Simulation summary

Heusler Pd2TiSn was studied in r2SCAN, where its E_form equals -0.61 eV per atom.
K2CuNbS4 [Fddd] was studied in r²SCAN-L, where its E_form equals -1.20 eV per atom.
Within r²SCANh, NaCl-type CeN is found to have a net magnetic moment μ of 0.48 μB/atom.
mullite-type BiMn2O5 was studied in RPBE, where its local spin moment on Mn equals 3.09 μB.
Within vdW-DF2, roquesite (CuInS2) is found to have an E_form of -0.57 eV per atom. In experiments on CuInS2 (I-42d), the formation enthalpy is -221.7 kJ/mol.
RuO2 [P42/mnm] was studied in PBE+D3 (remark: without LO-TO splitting), where its top zone-centre optical mode equals 698 1/cm. Measurements on it find a highest zone-centre phonon of 716 cm⁻¹ (rutile, single crystal, B2g, highest of Raman-active modes only, Raman scattering).
Within RPBE, BeAlSiO4(OH) [P21/c] is found to have an average volume per atom of 9.2 Å³ per atom. In the lab, BeAlSiO4(OH) (P21/c) shows a volume of 8.67 Å³/atom (diffraction).
Within vdW-DF-cx, Cs2ZnGe3Se8 [No. 19] is found to have an E_form of -0.64 eV per atom.
chalcopyrite CdGeAs2 [I-42d] (on the r2SCAN+rVV10 structure) was studied in r²SCAN+rVV10 with independent particles and G0W0's gap, where absorption reaches 1 per μm, where its calculated optical band gap energy equals 0.68 eV. In experiments on it, the band gap is 0.57 eV.
Within PBE0, CoFe2O4 [Imma] (remark: in the model cell's axes, which needn't be the real crystal's) is found to have a C11 of 319 GPa, a C12 of 122 GPa, a C13 of 153 GPa, a C33 of 274 GPa, a C44 of 84.4 GPa and a C66 of 57.7 GPa.
Within r²SCAN0, Tl2BiP2S7 [No. 15] (on the r2SCAN+rVV10 structure) is found to have a calculated band gap of 3.64 eV.
BaNd2ZnO5 [No. 140] was studied in r2SCAN (remark: 4f levels left out), where its calculated smallest direct band-gap energy Eg,dir equals 3.73 eV.
YbB6 [No. 221] was studied in PBE, where its a equals 4.123 Å. In the lab, YbB6 (Pm-3m) shows a = 4.148 Å (polycrystal).
(NH4)6Sb4(SO4)3F12 [No. 143] was studied in PBE (remark: it relaxed far from the starting structure; of the electrons alone, at long wavelengths), where its refractive index (RI) equals 1.59 and its birefringence δ equals 0.0162.
Within HSEsol, Y2Mo4O15 [No. 14] is found to have an a of 6.740 Å, a cell parameter along the b axis of 9.530 Å, a length of lattice vector c of 10.547 Å and a ∠(a, c) of 105.23 °. In the lab, it shows a = 6.811, b = 9.583, c = 10.512 Å (monoclinic, single crystal, 293 K, single-crystal X-ray diffraction, on the paper's own axes).
LiGaS2 [Pna21] was studied in PBE0, where its a equals 6.555 Å, its cell parameter along the b axis equals 7.880 Å and its length of lattice vector c equals 6.232 Å. Measurements on it find a = 6.516, b = 7.864, c = 6.221 Å (powder X-ray diffraction, on the paper's own axes).
Na2CdGe2Se6 [No. 9] (on the r2SCAN+rVV10 structure) was studied in r²SCAN0, where its calculated band gap equals 3.35 eV.
Within r²SCAN+D3, Y-124 (Ba2YCu4O8) is found to have an average volume per atom of 13.3 Å³ per atom. In experiments on it, the volume is 13.42 Å³/atom (11 K, diffraction).
Within revPBE+D3, TmPO4 [I41/amd] (remark: 4f levels left out) is found to have a calculated band gap of 6.21 eV.
Ba2SmInTe5 [Cmc21] was studied in MS2, where its average volume per atom equals 36.6 Å³ per atom. Measurements on Ba2SmInTe5 (Cmc21) find a volume of 35.76 Å³/atom (153 K, diffraction).
Ce3Ga3Ge2O10S3 [No. 190] was studied in HSE06+D3, where its average volume per atom equals 15.2 Å³ per atom.
Within BEEF-vdW, L12 TaRh3 [Pm-3m] is found to have an a of 3.907 Å. As measured, TaRh3 (Pm-3m) has a = 3.86 Å.
Within r²SCAN0, antifluorite Na2Te (on the r2SCAN+rVV10 structure) is found to have a calculated smallest direct band-gap energy Eg,dir of 3.89 eV.
Within r²SCANh, skutterudite PrRu4P12 is found to have a C33 of 329 GPa, a C44 of 119 GPa and a C66 of 119 GPa.